Simulation summary

Crystal  Symmetry  System  measured  Functional  Remark  Result
ZrPI  -  isolated sheet, under an in-plane biaxial strain of +2%  -  DFT (PBE)  -  average electron effective mass 0.62 m0
Rh₃MnB₂C₂  P-6m2  uniaxial strain ∥ [0001]: +1.2%  -  DFT-LDA  -  atomic volume 9.3 Å3/atom
barium zincate  P3₁21  (0001)-plane biaxial strain: +1.5%  -  DFT (PBE)  -  strain energy 2.984 meV/atom; avg. in-plane stress (+ = tension) 1.907 GPa
SnInAu₄  C2  (001)-plane biaxial strain: -0.8%  -  DFT (PBE)  -  density of states within about 0.2 eV of the Fermi energy 0.300 states/eV per atom
hexagonal zinc selenide  -  -  volume 22.39 Å³/atom (diffraction)  MACE-MPA-0 (machine-learned potential)  -  atomic volume 23.8 Å3/atom
manganese sulfide  I-4m2  -  MnS (α, Fm-3m): ordered moment 5 μB (for Mn, 4.2 K)  DFT (PBE)  -  largest single-site spin moment (m_max) 4.019 μB
Mg3ZnO4  Pm-3m  -  -  optB88-vdW  -  computed bandgap 2.33 eV
rock-salt cesium iodide  -  -  CsI (Pm-3m): band gap 6.1 eV (300 K, Tl-activated scintillator)  GW (G₀W₀@PBE)  -  computed bandgap 6.01 eV
GeSi₄C  Imm2  -  -  GFN1-xTB (tight binding)  -  atomic volume 18.5 Å3/atom
CuBr  Pa-3  at 6 GPa  CuBr (zincblende, F-43m) at ambient pressure: band gap 3.07 eV (4 K, two-photon absorption)  AM05  -  computed smallest valence-to-conduction band gap at the same k-point 0.252 eV
La2ScAlO6  P4/mcc  -  -  DFT (PBEsol)  -  directionally averaged hole effective mass (harmonic mean) 0.930 m0; ΔE relative to the I4/m configuration 21.47 meV/atom
Sn₂ZnMgO₆  R3  -  -  MACE-MPA-0+D3(BJ) (machine-learned potential)  without LO-TO splitting  ω_max(Γ) 613 cm^-1
Al₃Zr₂C₄  P6₃/mmc  (11-20)-plane biaxial strain: -1%  Al3Zr2C4 (P63/mmc): a = 3.34 Å (film, in-plane X-ray diffraction); unstrained Al3Zr2C4 (P63mc): density 4.73 g/cm³ (ceramic)  DFT (PBE)  -  a-axis lattice constant 3.338 angstrom; length of lattice vector c 22.06 angstrom; ρ 4.823 g/cm3; average distance from each atom to its closest neighbor 2.101 angstrom; shortest Zr nearest-neighbour distance 2.320 angstrom; longest Zr bond length in the first coordination shell 2.482 angstrom
CdPbS₂O₆  Pm  uniaxial strain ∥ [001]: +1%  -  DFT-LDA  -  computed smallest valence-to-conduction band gap at the same k-point 3.400 eV
Al₂InN₃  Cmc2₁  -  -  DFT (PBE)  -  atomic volume 12.2 Å3/atom
CuAl5  P-3m1  -4.5% uniaxial strain along [0001]  -  MACE-MPA-0 (machine-learned potential)  without LO-TO splitting  ω_max(Γ) 300 cm^-1
AlInP₂  F-43m  -  -  SevenNet-l3i5 (machine-learned potential)  -  ΔE relative to the R3m configuration 0.461 meV/atom
sodium germanate  Cmc2₁  at p = 5 GPa  -  mBJ  -  average electron effective mass 0.65 m0
NbW2Mo  P2/m  +2% biaxial strain in the (001) plane  -  DFT (PBEsol)  -  computed bandgap 0.00 eV
rhombohedral BiFeO3  R3c  at 2.5 GPa  BiFeO3 (perovskite): saturation moment per atom 0.01 μB (in a saturating field, 5 K, weak ferromagnetism of canted antiferromagnet, epitaxial film, SQUID magnetometry)  r2SCAN meta-GGA  -  magnetic moment 0.00 μB/atom
MoWSe₄  P-6m2  (0001)-plane biaxial strain: +1.5%  Mo0.5W0.5Se2 (monolayer, P63/mmc): optical gap 1.63 eV (monolayer, 12 K, photoluminescence)  PBE+D3(BJ)  -  computed bandgap 0.75 eV
Cs₂IBr  Fm-3m  -  -  DFT (PBE)  without LO-TO splitting  ω_max(Γ) 61 cm^-1
TiSiC2  R3m  +1.6% uniaxial strain along [11-20], other dimensions held  -  HSE06+D3(BJ)  -  computed smallest valence-to-conduction band gap at the same k-point 2.229 eV
La₂SSe₂  P-6m2  -  -  DFT (PBEsol)  -  atomic volume 33.9 Å3/atom